| crystal | symmetry | case | method | remark | result | experiment |
|---|---|---|---|---|---|---|
| Li2KP | Pmmn | - | r2SCAN | - | formation energy from the elements -0.7 eV per atom | - |
| Ta2OsAl | Fm-3m | - | r2SCAN | - | volume 16 Å³/atom | - |
| Lu2LiSbO6 | R3 | - | HSE06 | - | formation energy from the elements -2.7 eV per atom | - |
| Th3SbN3F3 | R3m | - | HSE06 | - | theoretical bandgap 1.2 eV | - |
| Fe2Mn2Ge | I4/mmm | transition: Néel | PBE linear response, mean field | - | T_N^MFA (linear response) 1358 K | - |
| In4RhLa | Pmma | - | r2SCAN | - | theoretical density 8.26 g/cm3; energy above the convex hull of competing phases 28 meV per atom; cohesive energy E_c 3.76 eV per atom; electronic density of states at the Fermi level N(E_F) 0.30 per eV per atom | - |
| Fe2PO4Cl | Fddd | - | r²SCAN+U | - | volume 13 Å³/atom | Fe2PO4Cl (C2/c): volume = 13.54 Å³/atom (diffraction) |
| Co2Mn | Cmmm | - | r2SCAN | - | theoretical density 8.22 g/cm3; energy above the convex hull of competing phases -41 meV per atom; cohesive energy E_c 4.38 eV per atom; electronic density of states at the Fermi level N(E_F) 0.24 per eV per atom | - |
| YPtHg | Pnma | - | r2SCAN | - | net magnetization 0.0 μB per atom | - |
| TcCoSi | Pnma | - | r2SCAN | - | net magnetization 0.0 μB per atom | - |
| aluminium cyclohexaphosphate (AlP3O9) | - | - | r2SCAN | - | high-frequency dielectric constant ε_∞ (r2SCAN) 2.22 | - |
| Na2ClO4F | Ima2 | - | r2SCAN | - | high-frequency dielectric constant ε_∞ (r2SCAN) 2.01 | - |
| NiFeY | P4/nmm | - | PBE | - | theoretical bandgap 0.0 eV | - |
| Cs10Cu5O8 | I4/m | - | r2SCAN | - | theoretical density 4.07 g/cm3; energy above the convex hull of competing phases 142 meV per atom; cohesive energy E_c 3.12 eV per atom | - |
| EuClF | P-62m | - | r2SCAN | the magnetic order is undecided | largest atomic magnetic moment 6.85 μB; saturation magnetisation μ_0M_s 1.43 T; energy change from FM to the most stable non-FM ordering 1 meV per magnetic atom | - |
| CuRbCl3 | Pbcn | - | r2SCAN | - | volume 26 Å³/atom | volume = 25.63 Å³/atom (diffraction) |